Ba₂LaTaO₆ in R3̄, (112̄0) in-plane biaxial strain of -0.5%; hybrid DFT (HSE06) (remark: doubtful: the cells may differ in a second way, such as a distortion that only some of them made, so their differences needn't come from the stated change); calculated lowest direct bandgap 5.225 eV; reciprocal of the direction-averaged inverse hole effective mass 1.592 m_e; strain energy 0.260 meV atom⁻¹; half-trace of the in-plane stress tensor (compression negative) -0.797 GPa
FeNi in Pmma; DFT (r2SCAN); net magnetization 1.76 μB/atom; vs experimental value: Fe0.5Ni0.5 (alloy, Fm-3m): saturation moment per atom 1.56 μB (single crystal, 300 K, disordered, volume magnetization)
Tl₂GeClBr₃ in Immm; DFT (r2SCAN); reciprocal of the direction-averaged inverse hole effective mass 0.144 m_e; median photon energy hν for optical transitions 5.060 eV
SiS2 in P63/mmc; RPA@r2SCAN; formation enthalpy -0.28 eV/atom; vs experimental value: SiS2 (Ibam): formation enthalpy -250.6 kJ/mol (298 K)
Pd₂In₃ in P3̄m1; hybrid DFT (HSE06); calculated band gap 0.00 eV
Y₂Mn₂Ga₂C in C2/m; optB88-vdW; calculated band gap 0.00 eV
Pt₇NiGe₄ in C2/m; DFT (r2SCAN); DOS near E_F (about ±0.4 eV) 0.329 states/eV per atom
Ge₂O₃ in R3̄; rev-vdW-DF2; reciprocal of the direction-averaged inverse hole effective mass 0.843 m_e
chalcopyrite CuGaS2 in I-42d; PET-OMAD-S (machine-learned potential); cell volume per atom 18.3 Å³ per atom; vs experimental value: volume 18.72 Å³/atom (diffraction)
PbSnMg2Se4 in R3m; PET-OMat-S (machine-learned potential); cell volume per atom 24.9 Å³ per atom
ZnAlSbSe in R3m, cell parameters taken from CdAlSbSe; DFT-PBEsol; elastic constant C33 83.23 GPa; Poisson's ratio ν_H in the Hill approximation 0.210; aggregate compressional wave velocity V_P 3.990 km/s; v_t (polycrystal) 2.417 km/s; Debye temperature Θ_D from the average sound velocity 260.1 K
ScNiZnAl in F4̄3m; DFT (r2SCAN); formation enthalpy -0.51 eV/atom
nickel monoxide in Pca2₁, cell parameters taken from SnO; rev-vdW-DF2+SOC; DOS near E_F (about ±0.4 eV) 0.995 states/eV per atom
Ag₂Te₃ in Fdd2, sheared by +5.4% between the [001] and [100] axes; optB88-vdW; DOS near E_F (about ±0.2 eV) 0.076 states/eV per atom
ZrSiC₂ in P6₃mc; PET-OMat-S (machine-learned potential); cell volume per atom 13.6 Å³ per atom
MgNbPt₂ in P4/mmm; DFT (r2SCAN); cell volume per atom 15.8 Å³ per atom
CuCoP₂O₇ in C2; DFT-PBEsol; formation enthalpy -1.69 eV/atom
zinc tantalate in P4₂/mnm; DFT-PBEsol; lowest zone-center optical phonon frequency (negative if imaginary) 39.75 1/cm; direction-averaged optical dielectric constant 5.694; photon energy at which the absorption coefficient reaches 10 μm⁻¹ 3.463 eV; R(589 nm) 19.54 %; 589 nm refractive index 2.585; imaginary part of the refractive index at 589 nm 0.000
Hf₃SSe₂Te₃ in P3m1; r2SCAN+rVV10; formation enthalpy -1.30 eV/atom
PbGeSi in P-3m1, +2.4% biaxial strain in the (0001) plane; mTASK; DOS near E_F (about ±0.2 eV) 0.421 states/eV per atom
RbCuSi2 in P42/mmc; AM05 (remark: without LO-TO splitting); top zone-centre optical mode 711 1/cm
Cu2CdSiS2Se2 in C2; DFT (r2SCAN); calculated lowest direct bandgap 1.072 eV
LaTa₂Fe₃ in P4/mmm, moments aligned ferromagnetically; DFT-PBEsol; DOS near E_F (about ±0.4 eV) 0.897 states/eV per atom; highest spin magnetic moment among all atomic sites 0.012 Bohr magnetons
Zn₃P₂O₈ in P1̄; DFT (r2SCAN); formation enthalpy -2.12 eV/atom; vs experimental value: Zn3P2O8 (phase not stated): formation enthalpy -2899.5 kJ/mol, or -2.3116 eV/atom (298 K)
Cr₂Co₂C in R3̄m; DFT-PBEsol; formation enthalpy 0.08 eV/atom
CoCuO₄ in Cmmm; DFT (r2SCAN); mass per unit volume 5.630 g/cm3; mean distance to the closest neighbouring atom 1.834 Å; a-axis lattice constant 6.084 Å; unit cell dimension b 6.270 Å; lattice parameter c 2.883 Å; ⟨d_NN⟩ (Co site, 6-fold coordination) 1.835 Å
CaSn₂Te₃ in P3̄m1, (0001) in-plane biaxial strain of -1%; DFT-PBEsol; cell volume per atom 31.1 Å³ per atom
In₂Ga₂Se₃Te₃ in P2/m; rev-vdW-DF2; DOS near E_F (about ±0.2 eV) 0.477 states/eV per atom
barium cuprate in Cmmm; SevenNet-l3i5 (machine-learned potential) (remark: without LO-TO splitting); top zone-centre optical mode 487 1/cm
C22H12S4 in P-1, at 4 GPa; r2SCAN+rVV10 (remark: doubtful); reciprocal of the direction-averaged inverse hole effective mass 3.332 m_e
HfSSe in C2/m; vdW-DF2; average electron effective mass 0.55 m_e
LaPt₂Al₂ in P4/nmm; DFT-PBEsol; DOS near E_F (about ±0.2 eV) 0.774 states/eV per atom